First-principles data

Q: What does rev-vdW-DF2 give for NbMo2ReS8 in P3m1 (+3% biaxial strain in the (0001) plane, other dimensions held)?
A: The total magnetic moment per atom is 0.0 μB per atom.

Q: What does r2SCAN give for Cu3MnFe2O6 in P-1?
A: The total magnetic moment per atom is 0.0 μB per atom.

Task: estimate the PBEsol result for La2FeAlO6 in No. 225 (at 7.5 GPa).
Answer: total magnetic moment per atom 0.1 μB per atom

Task: estimate the PBEsol result for CuAlCr2Se6 in No. 146.
Answer: total magnetic moment per atom 0.5 μB per atom

Q: What does PW91 give for NiFe in No. 12 (+3% uniaxial strain along [010])?
A: The total magnetic moment per atom is 1.6 μB per atom.
In experiments on unstrained NiFe (alloy, Fm-3m), the saturation moment per atom is 1.64 μB (magnetic induction).

Task: estimate the PBEsol result for Fe2Pt3Pd3 in No. 99.
Answer: total magnetic moment per atom 1.1 μB per atom

Task: estimate the PBE result for ZnCo2Ge in No. 225.
Answer: total magnetic moment per atom 0.1 μB per atom

Q: What does r2SCAN give for strontium iron niobate in No. 123 (+4.5% biaxial strain in the (110) plane)?
A: The total magnetic moment per atom is 0.5 μB per atom.

Task: estimate the PBEsol result for MnFe2 in No. 12.
Answer: total magnetic moment per atom 0.0 μB per atom

Q: What does PBE+U give for PbMnF4 in I41/a?
A: The total magnetic moment per atom is 0.0 μB per atom.

Task: estimate the LDA result for ReW3Se4Te4 in No. 156.
Answer: total magnetic moment per atom 0.0 μB per atom

Q: What does PBE+U give for NaLaCrO4 in No. 129?
A: The total magnetic moment per atom is 0.3 μB per atom.

Task: estimate the PBEsol result for VNbO4 in No. 65 (+1% biaxial strain in the (001) plane).
Answer: total magnetic moment per atom 0.3 μB per atom

Q: What does optB86b-vdW give for MnPtGa in No. 194 (-1.6% biaxial strain in the (0001) plane)?
A: The total magnetic moment per atom is 1.1 μB per atom.
In the lab, unstrained MnPtGa (Ni2In type, P63/mmc) shows a saturation moment per atom of 1.05 μB (powder, magnetometry).

Q: What does AM05 give for perovskite rubidium manganese trifluoride in No. 221 (-2% biaxial strain in the (001) plane)?
A: The total magnetic moment per atom is 0.0 μB per atom.

Task: estimate the PBE result for a 2D slab of CoNiBr4.
Answer: total magnetic moment per atom 0.8 μB per atom

Task: estimate the PBEsol result for SrCoAsO2 in No. 123 (remark: doubtful).
Answer: total magnetic moment per atom 0.4 μB per atom

Task: estimate the PBE result for CoMnB2 in No. 38.
Answer: total magnetic moment per atom 0.4 μB per atom
In the lab, Co0.5Mn0.5B (alloy, Pnma) shows a saturation moment per atom of 0.4245 μB (VSM).

Task: estimate the PBEsol result for Mg4VN4 in No. 215 (+2.4% biaxial strain in the (001) plane, other dimensions held).
Answer: total magnetic moment per atom 0.1 μB per atom

Q: What does PBE+U give for KCr3F10 in No. 43?
A: The total magnetic moment per atom is 0.2 μB per atom.

Task: estimate the LDA result for Ba2MnFeO6 in No. 123.
Answer: total magnetic moment per atom 0.7 μB per atom

Task: estimate the revTPSS result for VSiO4 in I41md.
Answer: total magnetic moment per atom 0.2 μB per atom

Task: estimate the HSEsol result for spinel manganese thiochromite (remark: not the ground state).
Answer: total magnetic moment per atom 1.6 μB per atom
Experimentally, it has a saturation moment per atom of 0.171 μB (spinel, 1.5 K, extrapolated to zero field, magnetization).

Q: What does HSE06 give for a 2D slab of vanadium(IV) sulfide (-1.2% biaxial strain in its plane) (remark: doubtful)?
A: The total magnetic moment per atom is 0.3 μB per atom.

Task: estimate the PBE result for FeCoPdNi in No. 47 (+3% uniaxial strain along [010], other dimensions held).
Answer: total magnetic moment per atom 1.4 μB per atom
Experiment gives unstrained FeCoPdNi (alloy, Fm-3m) a saturation moment per atom of 1.453 μB (50 K, isothermal magnetization).

Task: estimate the PBE result for Fe2PtNi5 in Pmmm (-1% biaxial strain in the (001) plane).
Answer: total magnetic moment per atom 1.2 μB per atom

Q: What does r2SCAN give for Sr3Mn2MoO9 in P63/mmc?
A: The total magnetic moment per atom is 0.5 μB per atom.

Task: estimate the r2SCAN result for SrVO3 in No. 221 (on the lattice of SrMoO3).
Answer: total magnetic moment per atom 0.2 μB per atom

Q: What does PBE give for Mn6RuPtN2 in No. 123 (+1.5% biaxial strain in the (001) plane) (remark: doubtful)?
A: The total magnetic moment per atom is 1.2 μB per atom.

Q: What does PBE give for MnWSb2 in No. 164 (at 1.5 GPa)?
A: The total magnetic moment per atom is 0.4 μB per atom.

Q: What does r2SCAN give for MoZrCrN3 in No. 156 (remark: not the ground state)?
A: The total magnetic moment per atom is 0.0 μB per atom.

Q: What does PBE+rVV10L give for ScVMnOs in No. 216 (remark: doubtful)?
A: The total magnetic moment per atom is 0.2 μB per atom.